According to r²SCAN, trigonal Rb3ClBr2 [P-3m1] (pressure: 0.5 GPa) (remark: without LO-TO splitting) has a highest Γ-point phonon frequency of 142 cm-1.
At the GGA-PBEsol level, monoclinic CdPb2S2Se [Cm] (+1% biaxial strain parallel to (001)) (remark: without LO-TO splitting) shows a highest Γ-point phonon frequency of 251 cm-1.
According to GGA-PBEsol, tetragonal ScLaP [I4/mmm] (remark: without LO-TO splitting) has a highest Γ-point phonon frequency of 273 cm-1.
According to PET-OMat-S (machine-learned potential), tetragonal Ru2YGeSi [I4mm] (remark: without LO-TO splitting) has a highest Γ-point phonon frequency of 389 cm-1.
According to rVV10, monoclinic SnZrTiS6 [Cm] ((001) plane strained biaxially by +1.6%, remaining dimensions unchanged) (remark: without LO-TO splitting) has a highest Γ-point phonon frequency of 339 cm-1.
According to r²SCAN, KNa2TlBrCl3 [Pm] (remark: without LO-TO splitting) has a highest Γ-point phonon frequency of 175 cm-1.
At the rVV10 level, rhombohedral LaFClI [R3m] (+0.75% biaxial strain parallel to (0001)) (remark: without LO-TO splitting) shows a highest Γ-point phonon frequency of 286 cm-1.
At the GGA-PBEsol level, tetragonal GaPtSi [P4/nmm] (remark: without LO-TO splitting) shows a highest Γ-point phonon frequency of 319 cm-1.
At the SevenNet-0 (machine-learned potential) level, cubic InRuSr2O6 [Fm-3m] (lattice fixed to that of Sr2RuAlO6) (remark: without LO-TO splitting) shows a highest Γ-point phonon frequency of 972 cm-1.
According to r²SCAN, GeS2 [Fdd2] (remark: without LO-TO splitting) has a highest Γ-point phonon frequency of 434 cm-1.
According to MACE-MPA-0 (machine-learned potential), D022 TaAl3 [I4/mmm] (+1% biaxial strain in the (001) plane) (remark: without LO-TO splitting) has a highest Γ-point phonon frequency of 345 cm-1.
At the r²SCAN level, trigonal ZnMg2SSe2 [P3m1] (remark: without LO-TO splitting) shows a highest Γ-point phonon frequency of 381 cm-1.
In the lab, unstrained SiO2 (P42/mnm) shows a highest zone-centre phonon of 966.2 cm⁻¹ (Raman). According to r²SCAN, β-cristobalite silicon(IV) oxide [I-42d] (uniaxial strain ε = +1% along [110]) (remark: without LO-TO splitting) has a highest Γ-point phonon frequency of 1142 cm-1.
According to r²SCAN, monoclinic AlAuCs2H6 [Cm] (remark: without LO-TO splitting) has a highest Γ-point phonon frequency of 2085 cm-1.
According to r²SCAN, monoclinic SnSi2Ge2 [Cm] (pressure: 1.5 GPa) (remark: without LO-TO splitting) has a highest Γ-point phonon frequency of 411 cm-1.
At the GGA-PBEsol level, K2AgSbO4 [I-4] (on the lattice of K2NaSbO4) (remark: without LO-TO splitting) shows a highest Γ-point phonon frequency of 671 cm-1.
At the PET-OMat-S (machine-learned potential) level, V4GeSn3 [P-43m] (remark: not the ground state; without LO-TO splitting) shows a highest Γ-point phonon frequency of 259 cm-1.
According to GGA-PBEsol, trigonal MgCd5STe5 [P3m1] (remark: without LO-TO splitting) has a highest Γ-point phonon frequency of 277 cm-1.
According to r²SCAN, tetragonal Cd2GeSiAs4 [I-4] (remark: without LO-TO splitting) has a highest Γ-point phonon frequency of 376 cm-1.
According to r2SCAN+rVV10, trigonal cadmium dibromide [P3m1] (remark: without LO-TO splitting) has a highest Γ-point phonon frequency of 185 cm-1.
According to MACE-MPA-0 (machine-learned potential), cubic NaKRbSb [F-43m] (remark: without LO-TO splitting) has a highest Γ-point phonon frequency of 125 cm-1.
According to rVV10, trigonal SnMoSSe3 [P3m1] (remark: without LO-TO splitting) has a highest Γ-point phonon frequency of 365 cm-1.
At the PET-MAD-S 1.6 (machine-learned potential) level, monoclinic NaK3N4Cl2 [Cm] (remark: without LO-TO splitting) shows a highest Γ-point phonon frequency of 1946 cm-1.
At the r²SCAN level, hexagonal Ti6SeO5 [P-62m] (+1% biaxial strain parallel to (10-10)) (remark: without LO-TO splitting) shows a highest Γ-point phonon frequency of 467 cm-1.